According to r2SCAN+rVV10, EuNi3N3 [#148] has an atomic volume of 12.8 Å³ per atom.
According to r2SCAN, RaMn2N2 [#119] has a bulk modulus B of 97 GPa.
According to HSE06, Mg3B2Te6 [#167] has a theoretical direct gap Eg^dir of 1.55 eV.
According to r2SCAN, CsFeO2 [#4] has a maximum local moment m_max of 3.56 Bohr magnetons, a magnetization of 0.00 T and an energy gain of the FM state over the most stable alternative spin configuration of -435 meV per magnetic atom. As measured, CsFeO2 (Pbca) has an ordered moment of 3.9 μB (for Fe, neutron powder diffraction).
At the r2SCAN level, RuAl2Si [#129] shows a net spin moment of 0.00 μB per atom.
According to r2SCAN+rVV10, CsYSn4S10 [#2] has an E_f of -0.92 eV per atom.
According to r2SCAN+rVV10, PtIrBr7 [#65] has a theoretical VBM–CBM gap of 0.00 eV.
According to G0W0@r2SCAN, HgF2 [#64] has a min. Eg^dir (G0W0, r2SCAN start) of 3.53 eV and a minimum direct gap minus fundamental gap from G0W0 on top of r2SCAN of 0.05 eV.
According to PBEsol, NiPd8B [C2/m] (remark: the magnetic order is undecided) has a maximum local moment m_max of 0.89 Bohr magnetons, a magnetization of 0.00 T, an abs((N_↑ − N_↓)/(N_↑ + N_↓)) at EF of 0.00 % and an energy gain of the FM state over the most stable alternative spin configuration of 0.0 meV per magnetic atom.
According to diffusion Monte Carlo on cohesion (with LDA's fixed nodes, against r2SCAN), CaBe2P2 [#164] has a ΔE_coh (DMC − DFT) of -0.28 eV per atom.
At the r2SCAN level, SrTiInSi2 [#62] shows an atomic volume of 22.8 Å³ per atom.
According to r2SCAN, HfAl3Si [#51] has an E_f of -0.30 eV per atom.
At the r2SCAN level, the (001) surface of SiB5C [Cm] (remark: may be polar) shows a surface energy γ of 2.83 J/m².
According to LDA, ScTaMn4 [F-43m] (remark: the magnetic order is undecided) has a maximum local moment m_max of 0.49 Bohr magnetons, a magnetization of 0.29 T, an abs((N_↑ − N_↓)/(N_↑ + N_↓)) at EF of 20 % and an energy gain of the FM state over the most stable alternative spin configuration of 4 meV per magnetic atom.
At the r2SCAN+DMFT at 600 K with a fixed double counting level, CoTi2N2 [#129] (double counting: fixed, bands: r2scan, kelvin: 600) shows a magnetic-ion PDOS normalized to the total DOS at the poorer DMFT gap edge (0 when the gap is absent or determined by a wide band) of 0.00 %.
According to r2SCAN+U, Co2O(PO4) [#91] has a D_calc of 4.36 g/cm³ and a decomposition energy (negative if stable) of 29 meV per atom.
At the r2SCAN+rVV10 level, Mg3SnP2Se2 [Pmc21] shows a D_calc of 3.37 g/cm³, a decomposition energy (negative if stable) of 17 meV per atom and a cohesive energy (E_coh) of 3.60 eV per atom.
At the r2SCAN level, Mg2V3S5 [#164] shows a shear modulus G of 62 GPa and a Young modulus of 151 GPa.
At the HSE06 level, Pd3TiO5 [#65] shows a net spin moment of 0.00 μB per atom.
At the r2SCAN level, K2CdSn [#63] shows a net spin moment of 0.00 μB per atom.
At the r2SCAN+rVV10 level, Ge2Si3Se5 [#2] shows an atomic volume of 25.5 Å³ per atom.
At the G0W0@HSE06 with spin-orbit coupling level, CdSnAs [#164] (start: HSE06) shows a G0W0 class margin of 0.22 eV.
At the r2SCAN+U level, Li6Ni3Fe5CrO15 [C2/c] shows a maximum local moment m_max of 3.96 Bohr magnetons, a magnetization of 0.00 T and an energy gain of the FM state over the most stable alternative spin configuration of -105 meV per magnetic atom.
At the r2SCAN+rVV10 level, RhSiSb [C2/m] shows a D_calc of 7.36 g/cm³, a decomposition energy (negative if stable) of 60 meV per atom, a cohesive energy (E_coh) of 5.00 eV per atom and a N(EF) of 0.37 per eV per atom.